DFT results

| Compound | Symmetry | System | Theory | Remark | Result | measured |
|---|---|---|---|---|---|---|
| CuAu-ordered In0.5Ga0.5P | P-4m2 | - | PET-OMAD-S (machine-learned potential) | - | mean lattice thermal conductivity at 300 K 49.55 W/(m K); lattice thermal conductivity across the c axis at 300 K 52.83 W/(m K); lattice thermal conductivity along the c axis at 300 K 43.00 W/(m K); mean lattice thermal conductivity at 300 K with a single isotope of each element 51.12 W/(m K) | - |
| Cd1 P2 Si1 | I-42d | at 2 gigapascals | PET-OMAD-S (machine-learned potential) | - | mean lattice thermal conductivity at 300 K 9.996 W/(m K); lattice thermal conductivity across the c axis at 300 K 10.32 W/(m K); lattice thermal conductivity along the c axis at 300 K 9.344 W/(m K); mean lattice thermal conductivity at 300 K with a single isotope of each element 10.30 W/(m K) | Cd1 P2 Si1 (chalcopyrite, I-42d) at ambient pressure: thermal conductivity = 13.6 W/(m K) (single crystal) |
| wurtzite BeO | P63mc | - | r2SCAN | doubtful | mean lattice thermal conductivity at 300 K 375.0 W/(m K); lattice thermal conductivity along the c axis at 300 K 371.2 W/(m K); mean lattice thermal conductivity at 300 K with a single isotope of each element 383.9 W/(m K) | thermal conductivity = 240 W/(m K) (substrate ceramic), thermal conductivity = 250 W/(m K) (wurtzite, ceramic) |
| Mg5Zn2O7 | I4/mmm | at 5 GPa | r2SCAN | - | mean lattice thermal conductivity at 300 K 24.36 W/(m K); lattice thermal conductivity across the c axis at 300 K 27.71 W/(m K); mean lattice thermal conductivity at 300 K with a single isotope of each element 25.35 W/(m K) | - |
| Mg2 O4 Si1 | Fd-3m | uniaxial strain ε = -1.5% along [111] | PET-MAD-S 1.6 (machine-learned potential) | - | mean lattice thermal conductivity at 300 K 32.48 W/(m K); lattice thermal conductivity across the c axis at 300 K 31.95 W/(m K); lattice thermal conductivity along the c axis at 300 K 33.53 W/(m K); mean lattice thermal conductivity at 300 K with a single isotope of each element 33.47 W/(m K) | unstrained Mg2 O4 Si1 (forsterite, Pnma): thermal conductivity = 3 W/(m K) (ceramic, 298 K), thermal conductivity = 5.12 W/(m K), thermal conductivity = 3.3 W/(m K) (ceramic) |
| Ca1 Ga1 O1 P1 | P3m1 | - | PET-MAD-S 1.6 (machine-learned potential) | - | mean lattice thermal conductivity at 300 K 11.84 W/(m K); lattice thermal conductivity across the c axis at 300 K 12.35 W/(m K); lattice thermal conductivity along the c axis at 300 K 10.84 W/(m K); mean lattice thermal conductivity at 300 K with a single isotope of each element 12.04 W/(m K) | - |
| Hf2 S6 Si1 | P-31m | - | rev-vdW-DF2 | - | mean lattice thermal conductivity at 300 K 4.732 W/(m K); lattice thermal conductivity across the c axis at 300 K 6.323 W/(m K); mean lattice thermal conductivity at 300 K with a single isotope of each element 4.745 W/(m K) | - |
| rock-salt MgSe | - | at 1.5 gigapascals | PBEsol | - | mean lattice thermal conductivity at 300 K 13.86 W/(m K); mean lattice thermal conductivity at 300 K with a single isotope of each element 14.36 W/(m K) | - |
| Pb6 S1 Se4 Te1 | P3m1 | - | PBEsol | doubtful | mean lattice thermal conductivity at 300 K 1.298 W/(m K); lattice thermal conductivity along the c axis at 300 K 1.426 W/(m K); mean lattice thermal conductivity at 300 K with a single isotope of each element 1.300 W/(m K) | - |
| cubic BAs | - | strained +5.4% in shear between [110] and [001] | PET-OMat-S+D3(BJ) (machine-learned potential) | - | mean lattice thermal conductivity at 300 K 1075 W/(m K); mean lattice thermal conductivity at 300 K with a single isotope of each element 1218 W/(m K) | unstrained BAs (zincblende, F-43m): thermal conductivity = 1180 W/(m K) (single crystal, 298 K, isotopically pure 11B, highest of many spots, time-domain thermoreflectance) |
| Nowotny–Juza LiMgAs | - | - | PET-OMat-S (machine-learned potential) | - | mean lattice thermal conductivity at 300 K 8.687 W/(m K); mean lattice thermal conductivity at 300 K with a single isotope of each element 8.850 W/(m K) | - |
| Ba1 O1 S1 Zn1 | P63mc | - | r2SCAN | - | mean lattice thermal conductivity at 300 K 3.169 W/(m K); lattice thermal conductivity across the c axis at 300 K 3.314 W/(m K); lattice thermal conductivity along the c axis at 300 K 2.879 W/(m K); mean lattice thermal conductivity at 300 K with a single isotope of each element 3.195 W/(m K) | - |
| ordered Hg0.25Zn0.75Te | P3m1 | - | PBEsol | doubtful: two programs disagree under PBEsol | mean lattice thermal conductivity at 300 K 2.696 W/(m K); lattice thermal conductivity across the c axis at 300 K 3.207 W/(m K); lattice thermal conductivity along the c axis at 300 K 1.675 W/(m K); mean lattice thermal conductivity at 300 K with a single isotope of each element 2.746 W/(m K) | - |
| CaF2 (calcium fluoride) | Fm-3m | strained +3.38% in shear between [001] and [110] | PET-OMAD-S (machine-learned potential) | - | mean lattice thermal conductivity at 300 K 8.361 W/(m K); mean lattice thermal conductivity at 300 K with a single isotope of each element 8.400 W/(m K) | unstrained CaF2 (Fm-3m): thermal conductivity = 9.5 W/(m K) (298 K) |
| ZnO (zinc oxide) | P3m1 | - | PET-MAD-S 1.6 (machine-learned potential) | - | mean lattice thermal conductivity at 300 K 36.71 W/(m K); lattice thermal conductivity across the c axis at 300 K 37.15 W/(m K); lattice thermal conductivity along the c axis at 300 K 35.84 W/(m K); mean lattice thermal conductivity at 300 K with a single isotope of each element 41.08 W/(m K) | ZnO (P63mc): thermal conductivity = 0.6 W/(cm K), or 60 W/(m K), thermal conductivity = 54 W/(m K) (single crystal, along c, 300 K); ZnO (wurtzite, P63mc): thermal conductivity = 60 W/(m K) (in the basal plane) |
| B3 N2 P1 | I-4m2 | +1.5% biaxial strain parallel to (110) | PBEsol | doubtful: two programs disagree under PBEsol | mean lattice thermal conductivity at 300 K 158.9 W/(m K); lattice thermal conductivity across the c axis at 300 K 180.2 W/(m K); mean lattice thermal conductivity at 300 K with a single isotope of each element 173.0 W/(m K) | - |
| zinc-blende CdSe | F-43m | - | r2SCAN | - | mean lattice thermal conductivity at 300 K 9.144 W/(m K); mean lattice thermal conductivity at 300 K with a single isotope of each element 9.484 W/(m K) | CdSe (wurtzite, P63mc): thermal conductivity = 0.09 W/(cm K), or 9 W/(m K) (300 K) |
| ordered Mg0.5Zn0.5S0.5Se0.5 | P63mc | at 4 gigapascals | PBEsol | - | mean lattice thermal conductivity at 300 K 9.119 W/(m K); lattice thermal conductivity across the c axis at 300 K 10.70 W/(m K); lattice thermal conductivity along the c axis at 300 K 5.959 W/(m K); mean lattice thermal conductivity at 300 K with a single isotope of each element 9.438 W/(m K) | - |
| MgHg2Zn2Te5 | R3m | - | r2SCAN | doubtful | mean lattice thermal conductivity at 300 K 1.674 W/(m K); lattice thermal conductivity along the c axis at 300 K 0.896 W/(m K); mean lattice thermal conductivity at 300 K with a single isotope of each element 1.693 W/(m K) | - |
| N2 Si1 Zn1 | I-42d | +1.2% biaxial strain parallel to (001) | PET-OMAD-S (machine-learned potential) | - | mean lattice thermal conductivity at 300 K 40.80 W/(m K); lattice thermal conductivity across the c axis at 300 K 40.75 W/(m K); lattice thermal conductivity along the c axis at 300 K 40.88 W/(m K); mean lattice thermal conductivity at 300 K with a single isotope of each element 42.69 W/(m K) | - |
| NaMgAs (sodium magnesium arsenide) | R-3m | - | r2SCAN | - | mean lattice thermal conductivity at 300 K 5.485 W/(m K); lattice thermal conductivity across the c axis at 300 K 6.327 W/(m K); lattice thermal conductivity along the c axis at 300 K 3.801 W/(m K); mean lattice thermal conductivity at 300 K with a single isotope of each element 5.520 W/(m K) | - |
| Ga2AlSb3 | C222 | - | PET-MAD-S 1.6+D3(BJ) (machine-learned potential) | - | mean lattice thermal conductivity at 300 K 36.20 W/(m K); mean lattice thermal conductivity at 300 K with a single isotope of each element 36.88 W/(m K) | - |
| ZnSnP2 (zinc tin phosphide) | P-4m2 | - | PBEsol | doubtful | mean lattice thermal conductivity at 300 K 48.76 W/(m K); lattice thermal conductivity across the c axis at 300 K 51.28 W/(m K); lattice thermal conductivity along the c axis at 300 K 43.72 W/(m K); mean lattice thermal conductivity at 300 K with a single isotope of each element 58.14 W/(m K) | ZnSnP2 (I-42d): thermal conductivity = 4.2 W/(m K) (polycrystal, 300 K, flash thermal diffusivity) |
| KLiBe2Bi2 | P-3m1 | - | r2SCAN | - | mean lattice thermal conductivity at 300 K 2.544 W/(m K); lattice thermal conductivity across the c axis at 300 K 3.278 W/(m K); lattice thermal conductivity along the c axis at 300 K 1.077 W/(m K); mean lattice thermal conductivity at 300 K with a single isotope of each element 2.550 W/(m K) | - |